Computed values

AgIrMoW, thin film exposing the (001) face, thickness: approx. 10 Å, indexing: ordered cell, substitution: Nb for outermost Mo; PBEsol; calculated band gap 0.00 eV
CuNiCa2(11-20) slab [R3m], 6.1-Å-thick slab; HSE06; calculated band gap 0.00 eV
ordered Rb0.5Na2.5As(010) slab [Immm], 4.5-Å-thick slab; sX-LDA; calculated band gap 0.55 eV
CoCuAl2 [Fm-3m], (110) surface, 10.2 Å film; r2SCAN; calculated band gap 0.00 eV
PdNiF2 [R-3m], (11-20) surface, 4.3 Å film; HSE06 (remark: doubtful); calculated band gap 0.36 eV
LuLi5 [C2/m]; r2SCAN+D3(BJ)+SOC; calculated band gap 0.00 eV
Cu3Pt(100) slab [I4/mmm], 3.7-Å-thick slab; rev-vdW-DF2; calculated band gap 0.00 eV; vs measured: bulk Cu3Pt (disordered fcc (A1), Fm-3m): band gap 0 eV (metallic, no gap)
VMoTiO6(100) slab [P4_2nm], 9.4-Å-thick slab; HISS; calculated band gap 0.96 eV
scheelite-type VLuO4 [I4_1/a]; r2SCAN+rVV10; calculated band gap 3.08 eV; vs measured: VLuO4 (I41/amd): band gap 3.76 eV (optical absorption)
Ni2Pt(010) slab [C2/m], 7.3-Å-thick slab; HSE06; calculated band gap 0.00 eV
half-Heusler NiZrGe(110) slab [F-43m], 4.1-Å-thick slab; HSE06; calculated band gap 0.73 eV
Cs2GeBr5I [I4mm]; HSE06; calculated band gap 1.67 eV